ordered ZrRhSb0.5As0.5 (P-4m2) was studied in DFT-LDA, where its theoretical band gap equals 1.05 eV. Within HSE12s, a sheet of Sn2InSbTe5 (Cmc21) (layer count 2) is found to have a theoretical band gap of 1.14 eV. SmCuSb2 (P4/nmm) was studied in HISS, where its theoretical band gap equals 0.00 eV. Within DFT (PBEsol), the (100) surface of cotunnite PbCl2 (Pnma) (7.7 Å film) is found to have a theoretical band gap of 3.43 eV. Measurements on PbCl2 (Pnma) find a band gap of 4.86 eV (probably a direct gap, at an unstated temperature, from optical spectra, on microcrystals embedded in NaCl). Within hybrid DFT (HSE06), CaVB4 (P6/mmm) is found to have a theoretical band gap of 0.00 eV. Within HISS, a (0001) film of Rh2Pd3 (approximately 11 Å thick, {111} in cubic notation) is found to have a theoretical band gap of 0.00 eV. Within DFT-LDA, a (001) slab of ZnO (Pnma) (5.2 Å thin film) is found to have a theoretical band gap of 1.47 eV. Measurements on bulk ZnO (wurtzite, P63mc) find a band gap of 3.37 eV (bulk). Within hybrid DFT (HSE06), a (101) slab of RhCo (P4/mmm) (10.5 Å thin film) is found to have a theoretical band gap of 0.00 eV. Within DFT (r2SCAN), Sc5PdGa4 (P4/mmm) is found to have a theoretical band gap of 0.00 eV. Within DFT (PBEsol), the (100) surface of SrYAgSe3 (P21/m) (8.0 Å film) is found to have a theoretical band gap of 1.26 eV. ordered In0.75Ga0.25P0.5Sb0.5 (Amm2) was studied in hybrid DFT (HSE06), where its theoretical band gap equals 0.25 eV. The (10-10) surface of Cu3Sn (P63/mmc) (9.5 Å film) was studied in hybrid DFT (HSE06), where its theoretical band gap equals 0.00 eV. In experiments on bulk Cu3Sn (phase not stated), the band gap is 0 eV (a metal, no gap). RbScF2Cl2 (P4/mmm) was studied in SCAN+rVV10, where its theoretical band gap equals 4.97 eV. TiPd2O6 (P-31m) was studied in GW (G0W0 from r²SCAN), where its theoretical band gap equals 1.77 eV. Within HSE12, a (11-20) slab of ordered MgSe0.5Te0.5 (R3m) (19.7 Å thin film) is found to have a theoretical band gap of 3.18 eV. Within hybrid DFT (HSE06), Pd6NiAl2 (Fmmm) is found to have a theoretical band gap of 0.00 eV.